DFT results

Task: estimate the B3LYP result for YScInN3 (P3m1).
Answer: calculated lowest direct bandgap 3.629 eV

Q: What does LDA give for tetragonal CaO2OsSe (P4/mmm, #123) (at 3 GPa)?
A: The average volume per atom is 15.3 A^3/atom.

Q: What does r2SCAN give for monoclinic LuO7ScSi2 (C2, #5) (at 8 GPa)?
A: The length of lattice vector a is 6.595 angstrom, the unit-cell parameter b is 8.436 angstrom, the length of lattice vector c is 4.626 angstrom, the calculated density is 5.107 g/cm^3, the average nearest-neighbor distance is 1.705 angstrom and the minimum distance from Lu to its nearest neighbors is 2.157 angstrom.

Q: What does r²SCAN+rVV10 give for monoclinic ordered Hf0.25Ti0.75Si0.5Ge0.5 (Pm, #6)?
A: The calculated band gap E_g is 0.00 eV.

Task: estimate the PBEsol result for a 2D sheet of ordered Sn0.5Ge0.5Se (+4.8% biaxial strain in its plane) (remark: doubtful).
Answer: ionization potential 5.24 eV

Task: estimate the MACE-MPA-0 (machine-learned potential) result for orthorhombic Mo2TaTi (Cmm2, #35).
Answer: lowest zone-centre optic mode frequency (negative when imaginary) 76.97 1/cm

Task: estimate the EAM (force field) result for gamma titanium aluminide.
Answer: lowest zone-centre optic mode frequency (negative when imaginary) 272.4 1/cm

Task: estimate the LDA result for NaNO2 (Imm2) (-2.4% biaxial strain in the (100) plane).
Answer: strain energy E_s 3.778 meV atom⁻¹ and mean in-plane stress (negative in compression) -2.026 GPa

Task: estimate the MACE-MPA-0+D3(BJ) (machine-learned potential) result for BaCaZr2O6 (Fm-3m) (remark: without LO-TO splitting).
Answer: maximum zone-center phonon frequency (no LO-TO splitting) 818 1/cm

Q: What does MACE-MPA-0 (machine-learned potential) give for Si2GeC (Cm) (-1% uniaxial strain along [010]) (remark: doubtful: it relaxed to a cell whose proportions differ from the given one's by over 8%)?
A: The average volume per atom is 14.9 A^3/atom.

Task: estimate the MACE-MPA-0 (machine-learned potential) result for rhombohedral Au4BeSe6 (R-3m, #166).
Answer: formation energy per atom -0.04 eV atom⁻¹

Task: estimate the PBE result for Sr2ZrTiO6 (P4mm).
Answer: calculated density 5.056 g/cm^3, average nearest-neighbor distance 2.118 angstrom, length of lattice vector a 4.044 angstrom, length of lattice vector c 8.241 angstrom and shortest interatomic distance involving Ti 1.827 angstrom

Q: What does PBEsol give for tetragonal AlBN2 (P-4m2, #115) (-0.5% biaxial strain in the (001) plane)?
A: The average volume per atom is 8.0 A^3/atom.

Task: estimate the CHGNet 0.3.0 (machine-learned potential) result for cubic lead titanate (at 7.5 GPa).
Answer: average volume per atom 12.0 A^3/atom
In experiments on PbTiO3 (P4mm) at ambient pressure, the volume is 12.68 Å³/atom (298 K, diffraction).

Q: What does PBEsol give for cubic tetracobalt nitride (Pm-3m, #221) (on the lattice of Mn4N)?
A: The elastic stiffness c44 is 87.89 GPa, the max. atomic spin moment m_s is 1.940 μB, the isotropic Poisson ratio (VRH) is 0.303, the longitudinal acoustic velocity (polycrystalline average) is 6.815 km/s, the transverse sound velocity v_t of the polycrystalline aggregate is 3.625 km/s and the Debye characteristic temperature from elastic data is 559.6 K.
Experiment gives Co4N (Pm-3m) an ordered moment of 1.43 μB (film, for Co, 300 K, XMCD).

Q: What does TPSS give for orthorhombic C3Ti2V (Immm, #71)?
A: The DOS near E_F (about ±0.2 eV) is 0.326 states/eV per atom.